{"formula": "TaCu2", "sg": "P6/mmm, no. 191", "xc": "DFT (LDA)", "cell volume per atom [A^3/atom]": 13.0}
{"formula": "Ti2Pt2NiCuAl2", "sg": "P-4m2, no. 115", "xc": "DFT-r2SCAN", "cell volume per atom [A^3/atom]": 14.1}
{"formula": "MgCd2SeTe2", "sg": "Imm2, no. 44", "xc": "DFT-PBEsol", "cell volume per atom [A^3/atom]": 31.5}
{"formula": "InGaTe", "sg": "P3m1", "case": "-2% uniaxial strain along [0001]", "xc": "DFT (LDA)", "cell volume per atom [A^3/atom]": 25.7}
{"formula": "corundum-type indium sesquioxide", "xc": "DFT-PBEsol", "cell volume per atom [A^3/atom]": 12.8, "measured": "volume 12.61 Å³/atom (diffraction)"}
{"formula": "chalcopyrite copper gallium selenide", "sg": "I-42d, no. 122", "xc": "DFT-HSE06", "cell volume per atom [A^3/atom]": 22.2, "measured": "volume 21.76 Å³/atom (293 K, diffraction)"}
{"formula": "Si2Se3S", "sg": "Fmm2", "xc": "PET-OMAD-S (machine-learned potential)", "cell volume per atom [A^3/atom]": 19.0}
{"formula": "HfTi2Pt4As4", "sg": "I-42m, no. 121", "xc": "DFT-PBEsol", "cell volume per atom [A^3/atom]": 19.2}
{"formula": "Nb3Mo3RuRh", "sg": "Pmm2", "xc": "DFT-HSE06", "cell volume per atom [A^3/atom]": 15.8}
{"formula": "HgInSbS", "sg": "Cm, no. 8", "xc": "DFT-PBEsol", "cell volume per atom [A^3/atom]": 30.2}
{"formula": "ordered HgSe0.8Te0.2", "sg": "R3m, no. 160", "xc": "DFT-PBEsol", "cell volume per atom [A^3/atom]": 29.9}
{"formula": "Ti4N3", "sg": "Cmmm", "case": "-1.5% uniaxial strain along [010]", "xc": "GFN1-xTB (tight binding)", "cell volume per atom [A^3/atom]": 10.4}
{"formula": "In2GeO", "sg": "I-42d, no. 122", "xc": "HISS", "cell volume per atom [A^3/atom]": 21.2}
{"formula": "ordered AlP0.5Sb0.5", "sg": "P3m1, no. 156", "case": "+1% biaxial strain in the (0001) plane", "xc": "SCAN0", "cell volume per atom [A^3/atom]": 24.7}
{"formula": "Zr2Sn3S10", "sg": "P-3m1, no. 164", "xc": "r2SCAN+D3(BJ)", "cell volume per atom [A^3/atom]": 22.9}
{"formula": "Zn6S2TeSe3", "sg": "P1, no. 1", "case": "-1.5% uniaxial strain along [001]", "xc": "DFT-r2SCAN", "cell volume per atom [A^3/atom]": 22.4}